Simulation summary

Ti2Bi (space group I4/mmm), +3% biaxial strain in the (100) plane | r²SCAN | lattice constant c: 14.70 Å | density: 8.120 g/cm³ | mean distance to the nearest neighbour: 2.917 Å | shortest distance from Bi to its first shell of neighbours: 2.917 Å | longest distance from Bi to its first shell of neighbours: 3.031 Å | strain normal to the (100) plane: -4.276 %
Hf2CSb (space group R-3m), on the lattice of Ti2CSb | LAK | density of states within about 0.2 eV of the Fermi level: 0.457 states/eV per atom | mean Fermi velocity: 5.895 10⁵ m/s
Ag2In2Sb (space group P-3m1) | GGA-PBEsol | density of states within about 0.2 eV of the Fermi level: 0.462 states/eV per atom | elastic constant C11: 61.91 GPa | elastic constant C12: 64.72 GPa | elastic constant C13: 61.01 GPa | elastic constant C33: 60.82 GPa | elastic constant C44: 11.46 GPa
Mg2Cd3S3Se2 (space group R3m), -1.5% biaxial strain in the (0001) plane | PET-MAD-S 1.6+D3(BJ) (machine-learned potential) (remark: without LO-TO splitting) | highest zone-center phonon frequency: 381 cm-1
KRbMgZn2Se4 (space group Cm) | AM05 (remark: doubtful: it includes the strain energy of another functional's geometry) | formation energy: -0.97 eV/atom
CaCuGe (space group P63/mmc) | GAM (remark: doubtful: it relaxed to a cell whose proportions differ from the given one's by over 8%) | formation energy: -0.11 eV/atom
CaGeS2 (space group Pm) | MACE-MPA-0 (machine-learned potential) (remark: without LO-TO splitting) | highest zone-center phonon frequency: 233 cm-1
Cd6ZrO8 (space group Fm-3m) | PBEsol+U+D3(BJ)-ATM | calculated smallest direct gap: 0.196 eV
Ba2PdCuP2 (space group P-6m2) | r²SCAN | resistivity times mean free path, ρλ (along c): 9808 10⁻¹⁶ Ω m²
BaSr3Mg2Sb2As2 (space group Cm) | GGA-PBEsol | formation energy: -1.00 eV/atom
Ga4AlSb5 (space group Imm2) | GGA-PBEsol | lowest optical phonon at the zone centre (negative if imaginary): 45.95 cm⁻¹
Mg3ZnO4 (space group Cmmm) | PET-MAD-S 1.6 (machine-learned potential) | volume: 9.4 Å³/atom
Sr3MgO4 (space group Cmmm) | DD-r2SCANH | calculated band gap: 6.13 eV
Zr3NiCu2Al3 (space group P-62m) | HSE | lowest optical phonon at the zone centre (negative if imaginary): 144.1 cm⁻¹
wurtzite beryllium oxide (space group P63mc), uniaxial strain ∥ [1-100]: +1% | r²SCAN | calculated band gap: 8.46 eV; vs measured: unstrained BeO (wurtzite, P63mc): band gap 10.6 eV
Hf2Co (space group I4/mcm) | PET-OMat-S (machine-learned potential) (remark: without LO-TO splitting) | highest zone-center phonon frequency: 205 cm-1
In2PbGeTe2 (space group Cm), (001) biaxial strain, ε∥ = +3%, ε⊥ = 0 | r2SCAN+rVV10 (remark: doubtful: differences from other cells or methods may come from unequal k-meshes, smearings or other settings; without LO-TO splitting) | highest zone-center phonon frequency: 217 cm-1
PdMn8 (space group I4/mmm), in the PdNi8 lattice | GGA-PBEsol | density of states within about 0.2 eV of the Fermi level: 1.276 states/eV per atom
SrCaTe6 (space group P-4) | HSE | calculated band gap: 1.15 eV
HfTeH2 (space group R-3m) | HSE | calculated smallest direct gap: 0.922 eV
hafnium trisulfide (space group P21/m), [100]–[010] shear strain: +5.4% | TASK | calculated smallest direct gap: 1.717 eV; vs measured: HfS3 (monoclinic ZrSe3-type, P21/m): smallest direct gap 2.3 eV (nanostructure, UV-vis-NIR absorption)
InGaAl2Sb4 (space group P3m1) | PET-MAD-S 1.6 (machine-learned potential) | shear modulus (Hill average): 25.76 GPa | Young's modulus (Hill average): 65.59 GPa | elastic constant C11: 86.04 GPa | elastic constant C12: 33.08 GPa | elastic constant C13: 23.84 GPa | elastic constant C33: 100.2 GPa
Ta3W2Co (space group P4/mmm) | r²SCAN | density of states within about 0.2 eV of the Fermi level: 0.753 states/eV per atom
Sr2AlVO6 (space group Fm-3m) | GGA-PBEsol | lowest optical phonon at the zone centre (negative if imaginary): 110.0 cm⁻¹ | mean electronic relative permittivity: 6.312 | long-wavelength refractive index (mean over directions): 2.512 | birefringence (extraordinary less ordinary index): 0.000